crystal & space group & system & theory & result & expt. \\
\hline
LaNbO4 & I41/a & +0.8% biaxial strain in the (001) plane & r2SCAN+SOC & mean atomic volume 14 A^3/atom & unstrained LaNbO4 (C2/c): volume 13.85 Å³/atom (diffraction) \\
Zr3Pb4O10 & I4/mmm, tetragonal & on the lattice of Ba4Zr3O10 & HSE06 & calculated smallest direct gap 3.102 eV & - \\
Au3MgB & Amm2, orthorhombic & - & HISS & mean atomic volume 16 A^3/atom & - \\
SnIn4GeS2 & I-4, tetragonal & - & r2SCAN & heat of formation -0.3 eV atom⁻¹ & - \\
ScGa2Zr3N6 & C2/m & - & r2SCAN & mean atomic volume 11 A^3/atom & - \\
Cd4Mg3S5Se2 & R3m, rhombohedral & - & PBEsol & lowest optical-branch frequency at the BZ center (negative for an imaginary mode) 23.27 cm^-1; ε∞ (isotropic average) 5.472; average κL at 300 K 6.910 W/(m·K); κ_lat ⊥ c at 300 K 8.343 W/(m·K); κL,c(300 K) 4.043 W/(m·K); direction-averaged lattice contribution to the thermal conductivity at 300 K with every element isotopically pure 7.132 W/(m·K) & - \\
NiCoSi2 & Pmc21, orthorhombic & - & PBEsol & D(E) averaged from about 0.2 eV below to about 0.2 eV above EF 0.326 states/eV per atom & - \\
Al2Cs2Se3S & Pm, monoclinic & - & vdW-DF-cx & electron effective mass m* 0.33 m_0 & - \\
Zn2Ba2OSe2F2 & I4/mmm, tetragonal & - & HSE06 & Debye temperature from elastic constants 274.6 K & - \\
Sn2NbZrSb2 & P4mm, tetragonal & - & PET-OMat-S (machine-learned potential) & compression modulus 94 GPa & - \\
β-beryllium monoxide & - & - & AM05 & static dielectric constant 7 & BeO (P63mc): static permittivity 6.7 (at 1 GHz) \\
HfH2Se2 & C2/m & - & HSE06+D3(BJ) & mean atomic volume 20 A^3/atom & - \\